Simulation summary

| formula | space group | system | measured | functional | remark | result |
|---|---|---|---|---|---|---|
| Pb2HfTiO6 | Pmm2 | - | - | PBE | - | lowest zone-centre optic mode frequency (negative when imaginary) -45.92 cm⁻¹; mean high-frequency relative permittivity 6.290; direction-averaged n(0) 2.508 |
| ilmenite-type NiMnO$_{3}$ | R$\bar{3}$, No. 148 | +3% uniaxial strain parallel to [1$\bar{1}$00] | - | PW91 | not the ground state; doubtful | m$_{h}$* (harmonic average over directions) 1.703 mₑ |
| SnRb$_{2}$As$_{2}$ | Ibam, No. 72 | - | - | r2SCAN | - | formation energy from the elements -0.55 eV atom⁻¹ |
| nickeline (NiAs) | - | 10 GPa | - | AM05 | - | electronic density of states near the Fermi level (within about 0.2 eV) 0.488 states/eV per atom; Fermi-surface average of v$_{F}$ 5.883 10⁵ m/s |
| Ru$_{2}$LaLiO$_{6}$ | P4/mmm, No. 123 | - | - | SevenNet-l3i5 (machine-learned potential) | without LO-TO splitting | highest optical phonon frequency at Γ 656 cm⁻¹ |
| FeAu$_{2}$ScO$_{4}$ | C2/m, No. 12 | (001) plane strained biaxially by -1% | - | PBE0 | - | computed energy band gap 2.04 eV |
| YBe$_{2}$N$_{2}$Cl | P$\bar{6}$m2, No. 187 | (0001) plane strained biaxially by -1.6% | - | PBE | - | V/N 11.5 Å³ per atom |
| AgCuAl2S4 | I-4 | - | - | r2SCAN | - | computed minimum direct band gap 2.210 eV |
| In$_{4}$P$_{2}$AsSb | R3m, No. 160 | - | - | PBE | - | Voigt–Reuss–Hill shear modulus 24.04 GPa; modulus of elasticity (Hill average) 61.94 GPa; C$_{11}$ 84.09 GPa; C$_{12}$ 34.02 GPa; C$_{13}$ 26.85 GPa; C$_{33}$ 94.81 GPa |
| AsSbSTe$_{2}$ | R3m, No. 160 | 4 GPa | - | GW (G₀W₀@PBE) | doubtful: the step to a band edge, which was taken from another method's bands, may not hold here | computed energy band gap 0.18 eV |
| wurtzite Si$_{0.5}$Ge$_{0.5}$ | - | uniaxial [1$\bar{1}$00] strain of -2.25%, laterally clamped | Si0.5Ge0.5 (diamond-type random alloy, Fd-3m): highest zone-centre phonon = 490 cm⁻¹ (film, 300 K, Raman scattering) | LDA | without LO-TO splitting | highest optical phonon frequency at Γ 424 cm⁻¹ |
| TiZrPb$_{2}$O$_{6}$ | Amm2, No. 38 | - | - | MACE-MPA-0+D3(BJ) (machine-learned potential) | - | formation energy from the elements -2.57 eV atom⁻¹ |